DFT results

[evGW0@r2SCAN] Mo2STe3 in Pmn21, sheet, 1 layer: computed band gap = 1.94 eV
[vdW-DF3-opt1] Pt7PdGe3Si5 in #6, neutral Pt monovacancy (VPt) (next to 1 Ge, 4 Pt and 5 Si), cell size N_atoms = 32: density of states within about 0.4 eV of the Fermi level = 0.273 states/eV per atom
[HSE12s] At2Br, ultrathin sheet (remark: doubtful: it relaxed to a cell whose proportions differ from the given one's by over 8%): electron affinity = 4.49 eV
[r2SCAN meta-GGA] Hf2Zn2Ga in P4/mbm, (100) surface, 12.8 Å film: surface energy = 1.85 J/m2
[DFT (PBEsol)] K2N2F in #12: bulk modulus = 27 GPa
[SG4] CsTe in #55: volume = 42.9 Å³/atom
[r2SCAN meta-GGA] cobalt digermanide (CoGe2), (100)-oriented film, ≈7-Å-thick layer: density of states within about 0.2 eV of the Fermi level = 0.536 states/eV per atom
[PBEsol+DMFT] CoNi2Cu in #166, (11-20) facet, 3.7 Å thin film: largest lasting moment of a d shell in the paramagnet = 1.566 μB, largest instantaneous moment of a d shell = 1.860 μB, mass enhancement of the quasiparticles = 3.859
[PBEsol+DMFT] CaZrMn4Si4 in #123: largest lasting moment of a d shell in the paramagnet = 2.113 μB, largest instantaneous moment of a d shell = 2.700 μB
[HSE06 hybrid DFT] tin(IV) oxide (SnO2) in #62, (001) facet, 5.6 Å thin film: computed smallest direct gap = 3.119 eV; vs measured: bulk SnO2 (rutile, P42/mnm): band gap = 3.8 eV (powder, UV-vis-NIR diffuse reflectance)
[DFT (PBEsol)] Ba3Pd2Ag7 in C2/m, neutral Pd-on-Ag antisite (6-fold site), 36-atom cell: density of states within about 0.4 eV of the Fermi level = 0.458 states/eV per atom
[HSE03] Y6NiSb2 in #189: density of states within about 0.4 eV of the Fermi level = 0.700 states/eV per atom, spin polarisation near the Fermi level = -1.01 %, largest spin moment on one atom = 0.411 μB
[r2SCAN+rVV10] TiMo2NbTe7Se in #6: formation energy = -0.47 eV/atom
[HISS] U2O2Te in #139: largest spin moment on one atom = 2.066 μB
[HSE12s] Pt3Ag2, (0001)-oriented film, thickness ≈ 12 Å, Ru substituted for the outermost Pt: computed band gap = 0.00 eV
[PET-MAD-S 1.6 (machine-learned potential)] ZnCd3Se4 in #38: energy of mixing from ZnSe and CdSe in the P42/mnm structure = 12.76 meV/atom